Simulation summary

r2SCAN meta-GGA gives rhombohedral Sn2GeSi2 [No. 166] a volume of 26.2 Å³ per atom. r2SCAN-L gives trigonal Ta2Re2S7Se [No. 156] (remark: doubtful: it includes the strain energy of another functional's geometry) an energy of formation of -0.75 eV per atom. GGA-PBEsol predicts that cubic Hf3Sn [No. 221] has a lowest optical phonon at the zone centre (negative if imaginary) of 121.4 cm⁻¹. HSE06 hybrid DFT predicts that rhombohedral Au3NbS3Te [No. 160] has a highest zone-centre vibration of the computed cell of 393.5 cm⁻¹. TASK gives orthorhombic Sc3InYN5 [No. 44] a hole mass (harmonic mean over directions) of 0.475 m_e. GFN1-xTB (tight binding) gives WMo3SSe7 [P3m1] (at 1.5 GPa) (remark: doubtful: it relaxed to a cell whose proportions differ from the given one's by over 8%) a calculated smallest direct gap of 0.834 eV. GGA-PBEsol predicts that tetragonal GaAs [No. 107] has a density of states within about 0.2 eV of the Fermi level of 0.409 states/eV per atom, a mean Fermi velocity of 8.583 10⁵ m/s, a Drude plasma energy (mean over directions) of 6.886 eV, a Drude plasma energy (in the basal plane) of 8.031 eV, a Drude plasma energy (along c) of 3.636 eV and a resistivity times mean free path, ρλ (mean over directions) of 10.65 10⁻¹⁶ Ω m². r2SCAN-L gives monoclinic SnSi3 [No. 8] (-1.5% biaxial strain in the (001) plane) a volume of 22.8 Å³ per atom. HSE06 hybrid DFT predicts that rhombohedral YCl [No. 166] (remark: doubtful: a missing or small moment may come from starting with too little spin, or none) has a density of states within about 0.2 eV of the Fermi level of 1.618 states/eV per atom and a mean Fermi velocity of 1.194 10⁵ m/s. GGA-PBEsol predicts that tetragonal Mg2Zn3O5 [No. 139] has a volume of 9.6 Å³ per atom. HSE06+BSE predicts that monoclinic Ge3O4 [No. 14] has a refractive index at 589 nm with excitons of 2.549. r2SCAN+D4 predicts that Be2CdZnTe4 [I-4] has an energy of formation of -0.49 eV per atom. optB88-vdW gives tetragonal RbKAu2C4 [No. 115] an energy of formation of 0.09 eV per atom. TASK gives monoclinic Mg4GeSe2S3 [No. 8] a hole mass (harmonic mean over directions) of 0.175 m_e. B3LYP+SOC predicts that tetragonal BeGaAlSe4 [No. 82] (+0.8% biaxial strain in the (001) plane) has a lowest optical phonon at the zone centre (negative if imaginary) of 98.13 cm⁻¹. vdW-DF2 gives ScCdAg2 [P4mm] an energy of formation of -0.17 eV per atom. GGA-PBEsol predicts that tetragonal WCo8 [No. 139] (remark: without LO-TO splitting) has a top optical phonon of 292 cm⁻¹. r2SCAN meta-GGA gives Mg3AsBr3 [Pm] a volume of 31.1 Å³ per atom. BEEF-vdW gives tetragonal Sc2RuIr [No. 123] a volume of 16.7 Å³ per atom. vdW-DF3-opt1 predicts that monoclinic Hf4S7Te [No. 6] has a calculated band gap of 0.00 eV. GGA-PBEsol predicts that cubic Pb2AlNbO6 [No. 225] has a mean electron mass of 0.56 electron masses. HSE06 hybrid DFT gives monoclinic Ta4CN3 [No. 6] a density of states within about 0.2 eV of the Fermi level of 0.321 states/eV per atom. SevenNet-l3i5 (machine-learned potential) gives Pb2Sn3HgSe6 [Cm] an energy of formation of -0.42 eV per atom. Experiment gives RbCl (Fm-3m) a volume of 35.60 Å³/atom (diffraction). PET-OMAD-S (machine-learned potential) gives B1 RbCl a volume of 35.0 Å³ per atom. GGA-PBEsol gives rhombohedral CsBrI2 [No. 166] an elastic constant C33 of 31.41 GPa, an elastic constant C44 of 1.97 GPa, a Poisson's ratio (Hill average) of 0.304, a longitudinal speed of sound in a polycrystal of 1.757 km/s, a transverse speed of sound in a polycrystal of 0.932 km/s and an elastic Debye temperature of 88.46 K. evGW0@r2SCAN gives monoclinic Zn2As2O7 [No. 12] (on the lattice of Mn2As2O7) a calculated smallest direct gap of 4.862 eV. r2SCAN meta-GGA predicts that trigonal MgZn2F6 [No. 162] (at 8 GPa) has a volume of 10.4 Å³ per atom. GGA-PBEsol gives rhombohedral InGaAl2N4 [No. 160] (-1.2% biaxial strain in the (0001) plane) an energy relative to the unstrained cell of 4.550 meV/atom and a mean in-plane stress, positive in tension of -4.861 GPa. PET-OMat-S (machine-learned potential) gives tetragonal Rh2CdIn [No. 123] an elastic constant C44 of 81.38 GPa, a Poisson's ratio (Hill average) of 0.304, a longitudinal speed of sound in a polycrystal of 4.582 km/s, a transverse speed of sound in a polycrystal of 2.429 km/s and an elastic Debye temperature of 315.1 K. HSE06 hybrid DFT predicts that trigonal CaInGeH [No. 156] (remark: without LO-TO splitting) has a top optical phonon of 1171 cm⁻¹. HISS predicts that monoclinic VTaO5 [No. 15] has a calculated smallest direct gap of 4.766 eV. vdW-DF-C09 predicts that Sc2CrN3 [I4/mmm] (on the lattice of Sc2TiN3) has a net moment of 0.46 μB per atom.